First-principles data

NbNiGe [I4/mmm, #139], Sb_Ge center, site fraction 1/10
functional: r²SCAN
unit-cell parameter a: 3.659 Å
c lattice constant: 13.00 Å
⟨d⟩ from the doped site to its 9 NNs: 2.645 Å
ΔV_atom/V_atom: 1.790 %

InMoO4F [C2/m, #12]
functional: HSE
unit-cell parameter a: 9.218 Å
b lattice parameter: 7.093 Å
c lattice constant: 8.765 Å

Sc2FeIn [P4/mmm, #123]
functional: r²SCAN
unit-cell parameter a: 3.219 Å
c lattice constant: 7.190 Å
crystal density: 5.806 g/cc
mean nearest-neighbor separation: 2.811 Å
closest atom–atom distance: 2.711 Å

Bi3SbSe3Te3 [Cm, #8], Hf_Bi center (site 2 of 3), site fraction 1/9
functional: r2SCAN+D3(BJ)
unit-cell parameter a: 7.481 Å
b lattice parameter: 4.209 Å
c lattice constant: 19.85 Å
⟨d⟩ from the doped site to its 6 NNs: 2.820 Å
ΔV_atom/V_atom: -0.793 %

Sr2SnO4 [P42/ncm, #138], Cd_Sr center, site fraction 1/8
functional: HSE
unit-cell parameter a: 5.750 Å
c lattice constant: 12.46 Å
⟨d⟩ from the doped site to its 7 NNs: 2.596 Å
ΔV_atom/V_atom: -1.193 %

In3GaAs2Sb2 [Amm2, #38], Cd_In center (site 2 of 2), site fraction 1/12
functional: r²SCAN
unit-cell parameter a: 4.376 Å
b lattice parameter: 8.815 Å
c lattice constant: 12.53 Å
⟨d⟩ from the doped site to its 4 NNs: 2.696 Å
ΔV_atom/V_atom: -0.233 %

C15 ZrCo2
functional: r²SCAN
unit-cell parameter a: 6.839 Å
experiment: a = 6.954 Å (MgCu2 type (C15), X-ray diffraction)

W2N3, C_N center (3-fold site) in a sheet, site fraction 1/21
functional: r²SCAN
unit-cell parameter a: 2.900 Å
thickness between the outermost atoms: 5.164 Å
⟨d⟩ from the doped site to its 3 NNs: 2.021 Å
ΔA_atom/A_atom: 0.396 %

CrGa2Sb2 [Ibam, #72]
functional: GGA-PBEsol
unit-cell parameter a: 5.912 Å
b lattice parameter: 11.66 Å
c lattice constant: 5.823 Å
crystal density: 7.199 g/cc
mean nearest-neighbor separation: 2.643 Å
closest atom–atom distance: 2.610 Å

ScTiRh [P4/nmm], Au substituting for Rh, 1 in 8
functional: r²SCAN
unit-cell parameter a: 3.072 Å
c lattice constant: 11.34 Å
⟨d⟩ from the doped site to its 13 NNs: 2.913 Å
ΔV_atom/V_atom: 0.744 %

Heusler MnCo2Si [Fm-3m, #225], Ti_Co center, site fraction 1/16
functional: r²SCAN
unit-cell parameter a: 5.631 Å
⟨d⟩ from the doped site to its 8 NNs: 2.534 Å
ΔV_atom/V_atom: 2.532 %

Sr4Au3Bi [I4/mmm, #139]
functional: r²SCAN
unit-cell parameter a: 5.540 Å
c lattice constant: 15.46 Å

KSmS2 [R-3m, #166]
functional: GGA-PBEsol
unit-cell parameter a: 4.108 Å
c lattice constant: 21.57 Å
crystal density: 4.008 g/cc
mean nearest-neighbor separation: 2.887 Å
closest atom–atom distance: 2.785 Å
experiment: a = 4.117, c = 21.888 Å (293 K, diffraction)

Au6Si [P4/mmm, #123], Pt_Au center (site 2 of 3), site fraction 1/24
functional: r²SCAN
unit-cell parameter a: 4.170 Å
c lattice constant: 7.059 Å
⟨d⟩ from the doped site to its 12 NNs: 2.913 Å
ΔV_atom/V_atom: -0.535 %

Sc4C3 [I-43d, #220], Ge_C center, site fraction 1/12
functional: r²SCAN
unit-cell parameter a: 7.332 Å
⟨d⟩ from the doped site to its 4 NNs: 2.507 Å
ΔV_atom/V_atom: 5.405 %

Sb2AsS2 [C2/m]
functional: HSE06+D3
unit-cell parameter a: 10.78 Å
b lattice parameter: 3.934 Å
c lattice constant: 12.43 Å
conventional-cell β: 114.5 deg

TiMnGaC [P-6m2, #187]
functional: r²SCAN
unit-cell parameter a: 2.991 Å
c lattice constant: 12.74 Å

Mg4Pt2GaSi [P-6m2]
functional: r²SCAN
unit-cell parameter a: 4.313 Å
c lattice constant: 8.575 Å
crystal density: 7.034 g/cc
mean nearest-neighbor separation: 2.657 Å
closest atom–atom distance: 2.490 Å

Hf5Ti2C3N4 [R3m, #160], Ge_C center (next to 3 Hf and 3 Ti), x_Ge = 16.7%
functional: r²SCAN
unit-cell parameter a: 3.190 Å
c lattice constant: 56.48 Å
⟨d⟩ from the doped site to its 6 NNs: 2.823 Å
ΔV_atom/V_atom: 4.145 %

Ti3Ta2C4 [C2/m, #12], Mo_Ta center, site fraction 1/6
functional: r²SCAN
unit-cell parameter a: 10.19 Å
b lattice parameter: 3.098 Å
c lattice constant: 7.515 Å
⟨d⟩ from the doped site to its 4 NNs: 2.134 Å
ΔV_atom/V_atom: -0.751 %

LiCaUF8 [I-4]
functional: GGA-PBEsol
unit-cell parameter a: 5.257 Å
c lattice constant: 10.80 Å

Ca3Mg7Zn2 [R-3m]
functional: r²SCAN
unit-cell parameter a: 6.108 Å
c lattice constant: 28.28 Å

ZrTa3C4 [Pmmm]
functional: r²SCAN
unit-cell parameter a: 3.190 Å
b lattice parameter: 4.516 Å
c lattice constant: 6.403 Å

Pb4SSe3 [Pmm2, #25], In_Pb center (site 3 of 3), x_In = 6.25%
functional: r2SCAN+rVV10
unit-cell parameter a: 4.295 Å
b lattice parameter: 8.591 Å
c lattice constant: 6.074 Å
⟨d⟩ from the doped site to its 6 NNs: 2.965 Å
ΔV_atom/V_atom: -1.062 %